DFT results

Crystal  Space group  System  Theory  Remark  Result  experimental value
NbZrSr2O6  P4/mmm  at 12 GPa  r²SCAN  -  mean density of states in a window of roughly ±0.2 eV centred on EF 0.200 states/eV per atom  -
In4SrBaP4  P-3m1  -  PET-OMat-S (machine-learned potential)  -  minimum optical phonon frequency ω_min at the Γ point (imaginary modes negative) 38.47 1/cm  -
WFeCo2P2  Pmc21  -4.5% biaxial strain in the (001) plane  GGA-PBE  -  maximum distance from Co to its first-shell neighbors 2.308 Å; strain perpendicular to the (001) plane 5.521 %  -
Zn3CdSe4  P3m1  -  GGA-PBE  -  V/N 25.8 Å^3/atom  -
Ti5ZrN4O6  Cm  -  MACE-MPA-0+D3(BJ) (machine-learned potential)  -  V/N 12.0 Å^3/atom  -
K2CoTe2O6  C2/m  -  r²SCAN  -  maximum atom-resolved spin moment 2.700 μB  -
GaNi2As  Pmn2_1  -  PET-OMAD-S (machine-learned potential)  -  V/N 13.2 Å^3/atom  -
Nb3TaN4  Pmm2  -0.5% biaxial strain in the (001) plane  PET-MAD-S 1.6 (machine-learned potential)  -  elastic strain energy 0.882 meV atom⁻¹; mean in-plane stress (negative in compression) -2.660 GPa  -
ThCr2Si2-type KNi2Se2  I4/mmm  -  GGA-PBE  -  ΔHf -0.52 eV per atom  -
Cd5S3Se2  Cm  +3% biaxial strain in the (001) plane  Stillinger-Weber (force field)  -  elastic strain energy 15.79 meV atom⁻¹; mean in-plane stress (negative in compression) 3.177 GPa  -
In2SeS  -  2D form  r²SCAN  doubtful  electron affinity (EA) 4.44 eV  -
Au3InO2  Pmma  -  r²SCAN  -  maximum distance from In to its first-shell neighbors 2.381 Å  -
barium zinc oxysulfide  Cmcm  -3% uniaxial strain along [100]  GGA-PBEsol  -  V/N 18.8 Å^3/atom  unstrained BaZnOS (Cmcm): volume 19.47 Å³/atom (240 K, diffraction)
TiSiC2  Cm  -1.6% biaxial strain in the (001) plane  GGA-PBE  -  V/N 11.6 Å^3/atom  -
Nb2TiHfSi4  Pm  -  GGA-PBEsol  -  mean density of states in a window of roughly ±0.2 eV centred on EF 0.483 states/eV per atom  -
CsO3Cl  Pnma  -  GGA-PBEsol  -  V/N 22.1 Å^3/atom  CsO3Cl (R3m): volume 19.67 Å³/atom (298 K, diffraction)
In3GaAlN5  Cm  -  SevenNet-l3i5 (machine-learned potential)  without LO-TO splitting  top zone-centre optical mode 650 1/cm  -
AlIn2As2Sb  Imm2  -3% uniaxial strain along [001]  GGA-PBEsol  -  maximum distance from Sb to its first-shell neighbors 2.766 Å; mean transverse strain ε_trans 1.065 %  -
GaScN2  R-3m  -  HSE  -  calculated band gap 2.71 eV  -
Ca2PI  R-3m  +2.4% uniaxial strain along [11-20], other dimensions held  GGA-PBE  doubtful  me* 0.50 mₑ  -
PdPtSi  F-43m  +3% uniaxial strain along [001]  r²SCAN  doubtful  mean density of states in a window of roughly ±0.2 eV centred on EF 0.332 states/eV per atom; avg. Fermi velocity vF 8.444 10⁵ m/s; elastic strain energy -4.227 meV atom⁻¹  -
CdSO4  F-43m  at 1.5 GPa  r2SCAN+rVV10  -  V/N 23.2 Å^3/atom  CdSO4 (Pmn21) at ambient pressure: volume 12.12 Å³/atom (diffraction)
Sn3C2Ge  Cmc2_1  -  GGA-PBE  -  mean density of states in a window of roughly ±0.4 eV centred on EF 0.284 states/eV per atom  -
ZrCo2Si2  I4/mmm  +0.75% shear strain between [100] and [001]  GGA-PBEsol  -  mean density of states in a window of roughly ±0.2 eV centred on EF 0.516 states/eV per atom; elastic strain energy 0.284 meV atom⁻¹; shear stress 0.924 GPa  -